Formula, Space group, System, expt., Functional, Mean atomic volume [Å³ per atom]
sodium aluminum sulfide (NaAlS2), "I41/amd, No. 141", -, -, PBE+D3, 18.1
MnFe7B4, Cmm2, +1.2% biaxial strain in the (001) plane, -, PBEsol, 8.7
calcium zirconium ruthenium oxide (Ca2ZrRuO6), "I4/m, No. 87", at 1.5 GPa, -, PBEsol, 12.0
cubic lead(II) titanate, -, -, "PbTiO3 (P4mm): volume = 12.68 Å³/atom (298 K, diffraction)", r2SCAN, 12.2
anatase-type tin(IV) oxide, "I41/amd, No. 141", -, SnO2 (P42/mnm): volume = 11.92 Å³/atom (diffraction), PET-OMat-S+D3(BJ) (machine-learned potential), 14.0
indium gallium phosphide (InGaP2), "P3m1, No. 156", +1.2% (0001) biaxial strain, -, r2SCAN, 23.4
δ-TiCu, -, -, volume = 14.08 Å³/atom (diffraction), PBEsol, 13.6
B20 ruthenium monosilicide, -, -, -, PBE, 13.3